At the HSE06 level, Ca4As2ClI [R-3m] shows a computed smallest valence-to-conduction band gap at the same k-point of 2.400 eV.

According to r2SCAN, monoclinic Ag₃LaGa₂O₆ [C2/m, no. 12] (-1% uniaxial deformation along [100]) has a computed smallest valence-to-conduction band gap at the same k-point of 1.407 eV.

At the SCAN level, triclinic KSeO₄ [P1̄, no. 2] (+1.5% uniaxial deformation along [100]) shows a computed smallest valence-to-conduction band gap at the same k-point of 4.078 eV.

At the TASK level, fergusonite YNbO4 [C2/c] shows a computed smallest valence-to-conduction band gap at the same k-point of 4.907 eV. Experimentally, it has a band gap of 4.55 eV (monoclinic fergusonite, powder, UV-vis diffuse reflectance).

At the HSE06 level, orthorhombic NaBa₂Sr₂B₃N₆ [Fmmm, no. 69] shows a computed smallest valence-to-conduction band gap at the same k-point of 3.810 eV and a harmonic mean of the directional hole effective masses of 0.756 m_e.

At the HSE06 level, ZnWO4 [P2/c] (at 10 GPa) shows a computed smallest valence-to-conduction band gap at the same k-point of 4.492 eV.

According to HSE06, orthorhombic InAl₃AsPSb₂ [I2₁2₁2₁, no. 24] has a computed smallest valence-to-conduction band gap at the same k-point of 1.649 eV.

At the HSE06 level, orthorhombic K₂PdSe₂ [Cmc2₁, no. 36] shows a computed smallest valence-to-conduction band gap at the same k-point of 2.415 eV.

According to HSE06, cubic Ba₂ZnSeO₆ [Fm3̄m, no. 225] (+1.2% uniaxial deformation along [001]) has a computed smallest valence-to-conduction band gap at the same k-point of 1.372 eV, a strain energy of 0.307 meV atom⁻¹ and a uniaxial stress (+ tensile, − compressive) of 0.741 GPa.

At the r2SCANh level, BeO [P42/mnm] (-2% uniaxial strain along [100]) shows a computed smallest valence-to-conduction band gap at the same k-point of 9.146 eV. Experimentally, unstrained BeO (P63mc) has a band gap of 10.6 eV.

At the evGW0@r2SCAN level, SrGa2P2 [P63/mmc] shows a computed smallest valence-to-conduction band gap at the same k-point of 1.361 eV.

At the LC-ωPBE level, hexagonal AuRhSe₂ [P6₃/mmc, no. 194] (+6.75% shear deformation between [0001] and [112̄0]) shows a computed smallest valence-to-conduction band gap at the same k-point of 6.121 eV, a strain energy of 4.706 meV atom⁻¹ and a tangential stress of 1.072 GPa.

According to HSE06, monoclinic Ba₃In₂As₂P₂ [Cm, no. 8] (ε_biax = +0.75% in the (001) plane) has a computed smallest valence-to-conduction band gap at the same k-point of 1.065 eV, a strain energy of 0.559 meV atom⁻¹ and a mean in-plane stress σ∥ (positive = tensile) of 0.499 GPa.

At the evGW0@r2SCAN level, Ca3Mg6BiSb2As3 [P31m] shows a computed smallest valence-to-conduction band gap at the same k-point of 1.950 eV.

According to HSE06, tetragonal NaIn₃P₂Te₂ [P4̄m2, no. 115] has a computed smallest valence-to-conduction band gap at the same k-point of 1.361 eV.

At the MN15 level, triclinic C₂₂H₁₈Cl₂N₂Pd [P1̄, no. 2] (4 GPa) shows a computed smallest valence-to-conduction band gap at the same k-point of 5.437 eV.

At the MS2 level, monoclinic CuAgGa₂S₃Te [Cm, no. 8] shows a computed smallest valence-to-conduction band gap at the same k-point of 0.379 eV.

According to PBEsol, anatase TiO2 [I41/amd] (-3% biaxial strain in the (001) plane, other dimensions held) has a computed smallest valence-to-conduction band gap at the same k-point of 2.622 eV. In experiments on unstrained TiO2 (anatase, I41/amd), the smallest direct gap is 3.98 eV (experiment quoted from earlier work).

According to HISS, orthorhombic C₁₂H₁₄Ru [P2₁2₁2₁, no. 19] has a computed smallest valence-to-conduction band gap at the same k-point of 4.429 eV.

At the HSE06 level, tetragonal MgHg₂ZnTe₄ [I4̄, no. 82] (in the CdHg₂ZnTe₄ lattice) shows a computed smallest valence-to-conduction band gap at the same k-point of 1.206 eV.

At the B1WC level, TlGeBiI6 [P312] shows a computed smallest valence-to-conduction band gap at the same k-point of 2.588 eV.

According to r2SCAN, tetragonal Al₃B₂Sb₅ [I4̄m2, no. 119] has a computed smallest valence-to-conduction band gap at the same k-point of 0.409 eV.

According to HSE06@PBE, ilmenite-type CdSnO₃ has a computed smallest valence-to-conduction band gap at the same k-point of 2.763 eV. In experiments on CdSnO3 (R-3), the band gap is 3.07 eV (ilmenite).

According to HSE06, CaSnBi2O8 [Cmmm] has a computed smallest valence-to-conduction band gap at the same k-point of 0.933 eV.

At the HSE06 level, monoclinic MgTa₂O₆ [C2/m, no. 12] shows a computed smallest valence-to-conduction band gap at the same k-point of 6.050 eV and a median optical transition energy E_med of 10.41 eV. When MgTa2O6 (P42/mnm) is measured, the optical gap is 4.28 eV (at an unstated temperature, from the absorption edge in transmission, on a single crystal).

At the r2SCANh level, trigonal RbLiPbF₆ [P312, no. 149] (in the RbLiGeF₆ lattice) shows a computed smallest valence-to-conduction band gap at the same k-point of 5.571 eV.

According to TPSS, cubic BN [F4̄3m, no. 216] has a computed smallest valence-to-conduction band gap at the same k-point of 9.267 eV. Experiment gives BN (hexagonal (layered), P63/mmc) a smallest direct gap of 6.42 eV (film, 300 K, photocurrent excitation spectroscopy).

According to evGW@r2SCAN, monoclinic KTlO [C2/m, no. 12] ([100] axis strained by +1.6%, remaining dimensions unchanged) has a computed smallest valence-to-conduction band gap at the same k-point of 3.088 eV.

At the rVV10 level, monoclinic SnPtSSe₃ [Pm, no. 6] (remark: doubtful: the gap is so narrow that the bands may be crossed or inverted) shows a computed smallest valence-to-conduction band gap at the same k-point of 0.332 eV.

At the PBE0-1/3 level, orthorhombic Mg₂AgBr₅ [Cmcm, no. 63] shows a computed smallest valence-to-conduction band gap at the same k-point of 5.128 eV.

According to HSE06@PBE, orthorhombic KCNS (+3% uniaxial deformation along [100]) has a computed smallest valence-to-conduction band gap at the same k-point of 5.304 eV.

According to LDA+U, trigonal BaAl₂Sn₂O₈ [P3̄, no. 147] has a computed smallest valence-to-conduction band gap at the same k-point of 2.750 eV.